DFT results

Within r²SCAN+rVV10, C10H10ClN3O2S (P-1, No. 2) is found to have an atomic volume of 10.2 Å³ per atom.
Within r²SCAN+rVV10, CuLaSeTe (P2_1/c, No. 14) is found to have an atomic volume of 24.7 Å³ per atom.
As4Be3K2Si (C222, No. 21) was studied in DFT-r2SCAN, where its atomic volume equals 20.4 Å³ per atom.
Within DFT-r2SCAN, N2SrZn2 (C2/m, No. 12) is found to have an atomic volume of 13.5 Å³ per atom.
Sc6CoPt5 (Cmmm) was studied in DFT-r2SCAN, where its atomic volume equals 17.4 Å³ per atom.
InSnY2 (P4/mmm, No. 123) was studied in DFT-r2SCAN, where its atomic volume equals 26.4 Å³ per atom.
Within r²SCAN+rVV10, AmCl3·6H2O (P2/c) is found to have an atomic volume of 11.1 Å³ per atom.
Cl6GaNaRb2 (P-3m1, No. 164) was studied in r²SCAN+rVV10, where its atomic volume equals 27.1 Å³ per atom.
Within DFT-r2SCAN, GeLa4Pd3 (Pmm2, No. 25) is found to have an atomic volume of 26.2 Å³ per atom.
Cu4IrY (F-43m, No. 216) was studied in DFT-r2SCAN, where its atomic volume equals 14.1 Å³ per atom.
Within r²SCAN+U, Cr3O24P6Ti (P1, No. 1) is found to have an atomic volume of 12.5 Å³ per atom.
Within r²SCAN+U, CuO8P2Ti (P1, No. 1) is found to have an atomic volume of 12.0 Å³ per atom.
Within DFT-r2SCAN, Hf3MgN (Cmcm, No. 63) is found to have an atomic volume of 17.8 Å³ per atom.
Within DFT-r2SCAN, BaFScSe2 (P4/mmm, No. 123) is found to have an atomic volume of 23.9 Å³ per atom.
Within DFT-r2SCAN, GaHfRu (P-62m, No. 189) is found to have an atomic volume of 16.5 Å³ per atom.
Cd2F8KMo (P2/m, No. 10) was studied in r²SCAN+U, where its atomic volume equals 15.5 Å³ per atom.
HgGeSe (C2/m) was studied in r²SCAN+rVV10, where its atomic volume equals 26.8 Å³ per atom.
Within DFT-r2SCAN, AgGa5Sn (P4/mmm) is found to have an atomic volume of 20.0 Å³ per atom.
Experimentally, BrTe2 (Pnma) has a volume of 31.98 Å³/atom (diffraction). Within r²SCAN+rVV10, BrTe2 (Pnma, No. 62) is found to have an atomic volume of 33.4 Å³ per atom.
C9H7AgBF4N7 (P2_1/m, No. 11) was studied in r²SCAN+rVV10, where its atomic volume equals 10.3 Å³ per atom.
Within DFT-r2SCAN, Ba4SrZn (P4/mmm) is found to have an atomic volume of 53.6 Å³ per atom.
Within r²SCAN+rVV10, Cl3I4Sc3Se (P3m1, No. 156) is found to have an atomic volume of 32.0 Å³ per atom.
Within DFT-r2SCAN, Ba8Ge2Si (C2/m, No. 12) is found to have an atomic volume of 42.4 Å³ per atom.
Within r²SCAN+U, K2O6PuRb3 (C2/m, No. 12) is found to have an atomic volume of 19.0 Å³ per atom.
Co8Hf2TaZr (R3m, No. 160) was studied in DFT-r2SCAN, where its atomic volume equals 13.5 Å³ per atom.
GeSeTe (C2/m, No. 12) was studied in r²SCAN+rVV10, where its atomic volume equals 29.0 Å³ per atom.
CrLaO6W (P-31c, No. 163) was studied in r²SCAN+U, where its atomic volume equals 13.3 Å³ per atom.
Within DFT-r2SCAN, HfPd2Au6 (C2/m) is found to have an atomic volume of 17.1 Å³ per atom.
Within DFT-r2SCAN, In2Pd2Zr (Pmmn, No. 59) is found to have an atomic volume of 20.2 Å³ per atom.
Br7PoSb3 (Cm, No. 8) was studied in r²SCAN+rVV10, where its atomic volume equals 34.2 Å³ per atom.
BGeZr3 (Cmcm, No. 63) was studied in DFT-r2SCAN, where its atomic volume equals 18.3 Å³ per atom.
BNi2RhSc (P4/mmm, No. 123) was studied in DFT-r2SCAN, where its atomic volume equals 12.4 Å³ per atom.